First-principles data

Task: estimate the LDA result for CaYIr₄ in F4̄3m, cubic.
Answer: average DOS within approximately ±0.4 eV of the Fermi level 0.799 states/eV per atom

Q: What does r²SCAN give for Ag₂YGaSe₄ in I4̄, tetragonal (remark: without LO-TO splitting)?
A: The highest Γ-point phonon frequency is 234 1/cm.

Q: What does LDA give for CoNi₅ in P6̄2m, hexagonal?
A: The computed band gap is 0.0 eV.

Task: estimate the PBEsol result for Pb₂SSe in C2/m, monoclinic (-1% equibiaxial strain in (001)).
Answer: wavenumber of the lowest-lying optical phonon at the Brillouin zone centre (negative if imaginary) 44.00 1/cm

Task: estimate the HISS result for YSc₃C₂Se₂ in P3m1, trigonal (cell parameters taken from YSc₃C₂S₂) (remark: doubtful).
Answer: computed minimum vertical band gap 1.482 eV

Q: What does PET-OMAD-S (machine-learned potential) give for rammelsbergite (nickel diarsenide) in Pnnm, orthorhombic (remark: without LO-TO splitting)?
A: The highest Γ-point phonon frequency is 296 1/cm.

Task: estimate the r²SCAN result for Rb2CuBr3Cl in Amm2 (on the lattice of Rb2AgBr3Cl).
Answer: mean nearest-neighbor separation 2.665 Å and mean distance between the copper site and the 4 closest atoms 2.394 Å

Q: What does r²SCAN give for Ba₇SrO₈ in P6̄m2, hexagonal?
A: The volume is 20 Å³ per atom.

Task: estimate the r²SCAN-L result for AlBN₂ in P4̄m2, tetragonal (at 2.5 GPa).
Answer: volume 8 Å³ per atom

Q: What does HSE06 give for BaLa₂O₄ in Fd3̄m, cubic?
A: The elastic stiffness c44 is 40.51 GPa, the Poisson's ratio (Voigt–Reuss–Hill average) is 0.351, the polycrystalline P-wave velocity is 4.939 km s⁻¹, the transverse wave speed cT in a polycrystalline solid is 2.368 km s⁻¹ and the Debye temperature from elastic wave velocities is 289.8 K.

Task: estimate the r²SCAN+D3(BJ) result for GaAl₂N₃ in Imm2, orthorhombic.
Answer: computed band gap 3.9 eV
Experiment gives GaAl2N3 (alloy, P63mc) a band gap of 4.87 eV (film, optical transmittance and reflectance).

Q: What does WC give for In₆SbPTe₄ in C2/m, monoclinic (remark: doubtful: it includes the strain energy of another functional's geometry)?
A: The ΔEf is -0.2 eV atom⁻¹.

Task: estimate the r²SCAN result for Na₂ScO₆I in R3̄, rhombohedral (remark: without LO-TO splitting).
Answer: highest Γ-point phonon frequency 819 1/cm

Task: estimate the r²SCAN result for Mg₂Sc₂Ag₃ in R3̄m, rhombohedral.
Answer: crystal density 5.342 g/cm³, mean nearest-neighbor separation 2.742 Å, unit cell dimension a 4.826 Å, c 21.37 Å and average first-shell bond length around the Ag site 3.017 Å

Q: What does HSE06 give for CaLaNi₂Si₄ in Amm2, orthorhombic (+1% equibiaxial strain in (100))?
A: The computed band gap is 0.0 eV.

Task: estimate the rev-vdW-DF2 result for ZnSiN₂ (zinc silicon nitride) in R3m, rhombohedral (remark: without LO-TO splitting).
Answer: highest Γ-point phonon frequency 982 1/cm